crystal  space group  method  volume per atom [Å3/atom]  lab value
C2HN3  P63/mcm  r2SCAN+rVV10  11.3  -
KTaO3  Pm-3m  HSE  12.7  volume 12.69 Å³/atom (298 K, diffraction)
fluorite-type Sn₂Pt  -  r²SCAN  22.7  volume 22.19 Å³/atom (diffraction)
PdLi₄H₄  #87  r²SCAN  8.9  -